Computed values

CuZn in R3̄m was studied in SevenNet-l3i5 (machine-learned potential), where its atomic volume equals 13.2 Å^3/atom. Experiment gives CuZn (Pm-3m) a volume of 12.77 Å³/atom (diffraction).
Within r²SCAN, substitutional vanadium on the Ti site in TiTaC in Imma (1 out of 8) is found to have a ΔE_sub of 0.45 eV.